DFT results

Calculations on normal spinel MgAl₂O₄ with vdW-DF2 (remark: without LO-TO splitting) yield a highest phonon wavenumber at q = 0 (without LO–TO splitting) of 729 cm-1. Experimentally, it has a highest zone-centre phonon of 768 cm⁻¹ (cubic spinel, single crystal, confocal Raman).